crystal	space group	system	experimental value	functional	remark	result
A15 Mo3Al	Pm-3n	+2% uniaxial strain along [111]	-	r²SCAN	-	electronic DOS in a window of about ±0.2 eV centered on the Fermi energy 0.451 states/eV per atom; energy difference ΔE with respect to the unstrained lattice 5.161 meV atom⁻¹; uniaxial tensile stress (negative in compression) 5.559 GPa
SnPb2CaTe3S	Pm	-	-	PET-MAD-S 1.6 (machine-learned potential)	-	ΔEf -0.83 eV atom⁻¹
Al6Pt5	Immm	on the lattice of Ni5Al6	-	PBEsol+SOC	doubtful: the average over energy may be far from the value at the Fermi level itself, and can even change the other way	electronic DOS in a window of about ±0.4 eV centered on the Fermi energy 0.300 states/eV per atom
Ag3PS4	Pmn21	-3.6% uniaxial strain along [010]	unstrained Ag3PS4 (Pmn21): band gap 2.43 eV (powder, diffuse reflectance)	HSE06	-	theoretical minimum direct band gap 2.218 eV
rhombohedral FeBiO3	-	-	-	HSE06	-	theoretical energy band gap 3.51 eV
Sc4SbTe4	C2/m	+1% uniaxial strain along [001]	-	HISS	-	mean atomic volume 27.8 Å³/atom
D019 GaFe3	P63/mmc	-	-	TASK	-	magnetic moment per atom 1.89 μ_B/atom
PtN2O2	R-3m	-2.4% uniaxial strain along [1-100]	-	r2SCAN+D3(BJ)	-	strong-absorption edge at α = 10 × 10⁴ cm⁻¹ 2.627 eV; reflectance R at λ = 589 nm 19.59 %; n(589 nm) 2.588; optical constant k at λ = 589 nm 0.000; n(193 nm) 1.696; optical constant k at λ = 193 nm 0.546
CrKO2	C2/m	-	-	vdW-DF2	-	maximum site-projected spin moment 2.635 μ_B
LaGaO3	Pm-3m	-	-	mBEEF	-	median optical excitation energy 8.649 eV
Cu4AgRu3	Cm	-	-	r²SCAN	-	ΔEf 0.30 eV atom⁻¹
La5Cd2Sn	I4/mcm	-2.4% biaxial strain in the (001) plane	-	PET-OMat-S (machine-learned potential)	-	energy difference ΔE with respect to the unstrained lattice 4.370 meV atom⁻¹; average of the two in-plane principal stresses (tension taken as positive) -0.879 GPa